Calculated properties

hexagonal AgTi$_{3}$ [P6$_{3}$/mmc] by r²SCAN -> ρ$_{calc}$ 6.126 g cm⁻³, average distance from each atom to its closest neighbor 2.827 Å, cell length a 5.689 Å, cell parameter along the c axis 4.864 Å, mean Ti–neighbor distance (12 nearest neighbors) 2.891 Å, mean Ag–neighbor distance (12 nearest neighbors) 2.886 Å
normal spinel magnesium aluminate by PBEsol -> lowest q = 0 optical phonon frequency ν$_{opt}$ (minus sign if imaginary) 254.3 cm-1, orientation-averaged phonon thermal conductivity at room temperature 34.14 W/m-K, average lattice thermal conductivity of the isotopically pure crystal at room temperature 34.54 W/m-K [expt.: thermal conductivity 15 W/(m K) (ceramic)]
tetragonal Ru$_{3}$Ti$_{5}$ [P4/mmm] by HSE06 (remark: without LO-TO splitting) -> highest Γ-point phonon frequency 362 cm-1
Cu2CdSiS4 [Pmn21], at 7.5 GPa by HSE06 -> cell volume per atom 18 A^3/atom [expt.: Cu2CdSiS4 (Pmn21) at ambient pressure: volume 19.24 Å³/atom (diffraction)]
monoclinic barium digermanate [C2/c] by rigid-ion Morse (force field) (remark: without LO-TO splitting) -> highest Γ-point phonon frequency 874 cm-1
kesterite copper zinc germanium sulfide by HSE06 -> theoretical minimum direct energy gap 1.999 eV [expt.: band gap 2.11 eV (10 K, optical transmission)]
orthorhombic Ga$_{2}$InAg$_{3}$Pd$_{3}$Pt$_{3}$ [Cmm2] by PBEsol -> mean In–neighbor distance (12 nearest neighbors) 2.764 Å
cubic indium nitride [F-43m], (110) biaxial strain, ε = -4.5% by GFN1-xTB (tight binding) (remark: without LO-TO splitting) -> highest Γ-point phonon frequency 450 cm-1 [expt.: InN (F-43m): highest zone-centre phonon 457 cm⁻¹ (film, Raman scattering)]
tetragonal InTi [P4/mmm] by r²SCAN -> cell volume per atom 19 A^3/atom
CsAuCdSe2 [Cmme], +0.75% biaxial strain in the (001) plane by HSE06 -> theoretical energy band gap 2.7 eV
monoclinic Pt$_{2}$P$_{3}$N [P2$_{1}$] by rSCAN -> theoretical energy band gap 0.4 eV
trigonal ScGeIO$_{6}$ [P312] by HISS -> cell volume per atom 13 A^3/atom
tetragonal dimanganese arsenide [P4/nmm] by PBEsol+SOC -> net spin moment 1.6 Bohr magnetons per atom
monoclinic SnSr$_{2}$S$_{4}$ [P2$_{1}$/m] by LDA -> cell volume per atom 25 A^3/atom [expt.: SnSr2S4 (Ama2): volume 26.61 Å³/atom (diffraction)]
orthorhombic Al$_{5}$Hf [Cmmm], +1% [001] uniaxial strain by PET-OMat-S (machine-learned potential) -> lowest q = 0 optical phonon frequency ν$_{opt}$ (minus sign if imaginary) 154.0 cm-1
trigonal ZnCd$_{3}$Se$_{2}$Te$_{2}$ [P3m1] by PET-OMat-S (machine-learned potential) -> lowest q = 0 optical phonon frequency ν$_{opt}$ (minus sign if imaginary) 28.23 cm-1, orientation-averaged phonon thermal conductivity at room temperature 4.664 W/m-K, lattice contribution to the thermal conductivity normal to the c axis at room temperature 4.795 W/m-K, c-axis lattice thermal conductivity at room temperature 4.402 W/m-K, average lattice thermal conductivity of the isotopically pure crystal at room temperature 4.743 W/m-K
rhombohedral HgCd$_{5}$SSe$_{5}$ [R3] by HSE06 -> theoretical energy band gap 1.3 eV
trigonal Na$_{3}$ClBr$_{2}$ [P-3m1] by LDA -> lowest q = 0 optical phonon frequency ν$_{opt}$ (minus sign if imaginary) 68.84 cm-1
tetragonal Rb$_{3}$CsTe$_{2}$ [P-4m2] by PBEsol -> incompressibility 12 GPa
WGeSi [C2/m] by HSE06 (remark: doubtful: it includes the strain energy of another functional's geometry) -> E$_{form}$ -0.1 eV/atom
tetragonal Ga$_{2}$Mn$_{2}$La [I4/mmm] by r²SCAN (remark: not the ground state; without LO-TO splitting) -> highest Γ-point phonon frequency 208 cm-1
tetragonal TiGeSi [P4/mmm], at the lattice parameters of WGeSi by PBEsol -> electronic DOS in a window of about ±0.2 eV centered on the Fermi energy 0.842 states/eV per atom, direction-averaged Drude plasma frequency 5.518 eV, intraband plasma frequency ω$_{p}$ (E ∥ ab) 5.727 eV, intraband plasma frequency ω$_{p}$ (E ∥ c) 5.075 eV, bulk resistivity × MFP, directional mean 8.515 10⁻¹⁶ Ω m², ab-plane ρ × λ 7.830 10⁻¹⁶ Ω m²
cubic ZnCo$_{2}$Nb [Fm-3m] by N12 -> cell volume per atom 13 A^3/atom
trigonal CsGeSbBr$_{6}$ [P312] by LDA -> G$_{H}$ 2.60 GPa, VRH-averaged elastic modulus E 7.11 GPa, C$_{11}$ 25.01 GPa, C$_{12}$ 18.93 GPa, C$_{13}$ 12.16 GPa